Simulation summary

According to PBEsol, Sr2In6Si [No. 164] has a V/N of 26.2 Å^3/atom.
As measured, Mn (I-43m) at ambient pressure has a volume of 12.21 Å³/atom (298 K, diffraction). At the MS1 level, Mn [No. 194] (under a pressure of 10 GPa, starting symmetry P63/mmc) shows a V/N of 10.0 Å^3/atom.
According to TM, HT-TiPtGe [No. 62] (shear strain of +4.5% between the [001] and [100] directions) (remark: doubtful: the average over energy may be far from the value at the Fermi level itself, and can even change the other way) has a D(E) averaged from about 0.4 eV below to about 0.4 eV above E_F of 0.455 states/eV per atom.
According to r2SCAN+SOC, Nb8Co4SnSb3 [No. 8] (ε_biax = -1.2% in the (100) plane) has a D(E) averaged from about 0.4 eV below to about 0.4 eV above E_F of 0.760 states/eV per atom.
According to HSE06+D3(BJ), C10H6Br2AgI4N2 [No. 2] (remark: doubtful: a missing or small moment may come from starting with too little spin, or none) has a calculated band-gap energy of 0.00 eV.
According to LAK, WAs2 [No. 12] has a D(E) averaged from about 0.2 eV below to about 0.2 eV above E_F of 0.331 states/eV per atom.
At the r2SCAN+rVV10 level, Fe5Si [No. 164] (ε_biax = +0.5% in the (0001) plane) shows a net magnetization of 2.08 μ_B/atom.
At the GW (G₀W₀@r2SCAN) level, Cs2CaCd2S4 [No. 12] shows a calculated band-gap energy of 3.53 eV.
At the HSE06 level, Ba2HfSe4 [No. 139] shows a ΔH_f of -1.97 eV per atom.
At the PET-MAD-S 1.6 (machine-learned potential) level, Mg2PbCl6 [No. 162] shows a wavenumber of the lowest-lying optical phonon at the Brillouin zone centre (negative if imaginary) of 47.77 cm^-1.
According to PET-OMat-S (machine-learned potential), Mn3Co4 [No. 107] has an elastic Debye temperature θ_D of 450.5 K.
At the r2SCAN level, NaLiPb2Cl6 [No. 146] (lattice parameters set to NaLiSn2Cl6 values) shows a bulk modulus of 18 GPa.
At the PET-OMat-S (machine-learned potential) level, MnAu5 [No. 38] shows a ΔH_f of -0.07 eV per atom.
At the PBEsol level, WNi3 [No. 11] shows a D(E) averaged from about 0.4 eV below to about 0.4 eV above E_F of 0.686 states/eV per atom.
According to r2SCAN, In5AlP5Sb [P3m1] (+1% uniaxial strain along [1-100]) has an a-axis lattice constant of 4.220 Å, a unit cell dimension c of 20.65 Å, a ρ_calc of 4.609 g/cm³, a nearest-neighbor distance averaged over all atoms of 2.532 Å, a minimum first-shell coordination distance d_min of P of 2.357 Å and a longest P–X distance (X = first-shell neighbor) of 2.576 Å.
At the HSE06 level, InAl3SbAs3 [No. 156] (ε_biax = -2% in the (0001) plane) shows a calculated band-gap energy of 1.23 eV.
At the HSE06 level, ZrRhAl5 [No. 123] (ε_biax = -0.8% in the (100) plane) shows a calculated band-gap energy of 0.00 eV.
At the rVV10+SOC level, MnIrO4 [No. 4] shows a net magnetization of 0.43 μ_B/atom.
At the PBEsol+D3(BJ) level, Li3ClI2 [No. 44] shows a V/N of 26.6 Å^3/atom.
At the r2SCAN+SOC level, In4AgAl3 [P4/mmm] shows a V/N of 20.9 Å^3/atom.
At the AM05 level, monoclinic InNbO4 ((001) plane strained biaxially by +2%, remaining dimensions unchanged) shows a CBM effective mass of 1.03 m_e.
At the rVV10 level, C14H6Br2O2 [No. 2] (under an applied pressure of 8 GPa) shows a longest C–X distance (X = first-shell neighbor) of 1.463 Å and a volume change of -20.14 %.
According to LDA, VRu4Ge3 [I4/mmm] (remark: doubtful: it includes the strain energy of another functional's geometry) has a ΔH_f of -0.28 eV per atom.
At the HSE06 level, YRh2GaSi [No. 129] shows a wavenumber of the lowest-lying optical phonon at the Brillouin zone centre (negative if imaginary) of 71.99 cm^-1.